## NaBe₂(BO₃)F₂ (NBBF) (C2)
r2SCAN meta-GGA results
density: 2.51 g/cm3
energy relative to competing phases: 24 meV per atom
E_coh: 5.77 eV/atom

## BeMnCrO4 (Pnma)
r2SCAN meta-GGA results
magnetic moment: 0.00 Bohr magnetons per atom

## B₃₇Na₃O₁₅Si₅ (Cm)
r2SCAN+rVV10 results
density: 2.58 g/cm3
energy relative to competing phases: 45 meV per atom
E_coh: 6.28 eV/atom

## Cu₃Ti₂Zr₃ (P6₃/mcm)
r2SCAN meta-GGA results
E_form: -0.10 eV/atom

## Cs₂KSb (Fm3̄m)
HSE06 hybrid DFT results
calculated energy gap: 0.86 eV

## rocksalt tungsten carbide
DFT (PBE) results
density: 15.48 g/cm3
E_coh: 7.83 eV/atom
DOS at E_F: 0.53 per eV per atom
experiment: WC (P-6m2): density 15630 kg/m³ (298 K); WC (hexagonal, P-6m2): cohesive energy 8.31 eV per atom (atomization energy from thermochemical data at 298 K)

## Cu₃GdO₈Pb₂Sr₂ (P4/mmm)
r2SCAN meta-GGA results
density: 7.69 g/cm3
E_coh: 4.88 eV/atom

## La₂MnO₆V (P2₁/c)
DFT (PBE) results
maximum local moment m_max: 3.70 μ_B
magnetisation μ_0M: 0.00 T
FM stabilisation energy against the most favourable competing order: -6 meV per magnetic atom

## Be₂NiS₄Si (Pmn2₁)
DFT (PBE) results
density: 3.13 g/cm3
energy relative to competing phases: 195 meV per atom
E_coh: 4.26 eV/atom

## Fe₂NaO₄Rb (P2₁)
r2SCAN, an upper bound results
barrier height ΔE for switching the polarization from +P to −P: 34.8 meV per atom

## CuF₆KPd (Pmmm)
r2SCAN meta-GGA results
E_form: -1.97 eV/atom

## orthorhombic cesium molybdate
r2SCANh results
calculated minimum vertical gap between the valence and conduction bands: 6.03 eV
density: 4.37 g/cm3
energy relative to competing phases: -168 meV per atom
experiment: density 4.38 g/cm³ (orthorhombic, 298 K)

## delafossite LaCuO2 (R-3m)
r2SCAN+D4 results
density: 5.42 g/cm3
energy relative to competing phases: 44 meV per atom

## Li7Pd (P-6m2)
r2SCAN meta-GGA results
E_form: -0.10 eV/atom

## IrRuZn₂ (P4/mmm)
r2SCAN meta-GGA results
maximum local moment m_max: 1.47 μ_B
magnetisation μ_0M: 0.43 T
absolute spin polarisation at the Fermi level: 50 %
FM stabilisation energy against the most favourable competing order: 9.2 meV per magnetic atom

## AgAl₄BS₈ (F4̄3m)
r2SCAN meta-GGA results
density: 3.28 g/cm3
energy relative to competing phases: 202 meV per atom
E_coh: 4.17 eV/atom

## rock-salt MgSe (Fm-3m)
r2SCAN+rVV10 results
volume: 20.3 Å3/atom

## CrFeO₆Rh₂ (R3)
r2SCAN+U results
maximum local moment m_max: 3.90 μ_B
FM stabilisation energy against the most favourable competing order: -44 meV per magnetic atom

## CrCl3 (P63/mcm)
r2SCAN+rVV10 results
volume: 23.2 Å3/atom
experiment: CrCl3 (P3212): volume 22.60 Å³/atom (diffraction)

## Cu2CdCl4 (P-42m)
HSE06 hybrid DFT results
volume: 24.7 Å3/atom

## K2MnSiO5 (P21)
r2SCAN+U results
volume: 13.6 Å3/atom

## Co₂Sb₂ScTa (R3m)
DFT (PBE) results
calculated energy gap: 0.91 eV

## Ba₃NiO₅ (I4/mcm)
r2SCAN+U results
FM stabilisation energy against the most favourable competing order: 14 meV per magnetic atom

## Cu₂As₂O₇ (copper pyroarsenate) (C2/c)
r2SCAN meta-GGA results
mean Li half-cell voltage on discharge to 1.5 V: 3.24 V
Li storage capacity down to 1.5 V: 362 mAh/g
volume change on Li uptake down to 1.5 V: 26 %
share of the capacity that could be charge-compensated by complete reduction of copper: 76 %

## LiMgPdSn (F-43m)
DFT (PBE) results
magnetic moment: 0.00 Bohr magnetons per atom

## LiLu₃O₅ (Cmcm)
HSE06 hybrid DFT results
calculated energy gap: 4.76 eV

## CoFeP (Pnma), double counting: fixed, kelvin: 600
PBEsol+DMFT at 600 K with a fixed double counting, paramagnetic results
DMFT bandgap E_g in the PM phase: 0.0 eV
DMFT mass enhancement: 2.8
γ per formula unit (DMFT): 45.3 mJ/(mol K²)
largest PM-state long-lived site magnetic moment along one axis calculated with DMFT: 1.3 μ_B
maximum instantaneous local moment along a single axis (DMFT): 2.08 μ_B

## NaCuTe (F-43m)
r2SCAN meta-GGA results
magnetic moment: 0.00 Bohr magnetons per atom

## Be₄Co₃Ni₂P (Cmmm)
r2SCAN meta-GGA results
maximum local moment m_max: 0.45 μ_B
magnetisation μ_0M: 0.00 T
absolute spin polarisation at the Fermi level: 0.0 %
FM stabilisation energy against the most favourable competing order: -5 meV per magnetic atom

## BaNH (barium imide) (I4mm)
r2SCAN+rVV10 results
calculated energy gap: 1.95 eV

## Cl₄Cr₂O₂Zn (C2/m)
r2SCAN+rVV10 results
E_form: -1.84 eV/atom

## Ba₂O₆TaW (Fm3̄m)
r2SCAN meta-GGA results
volume: 13.6 Å3/atom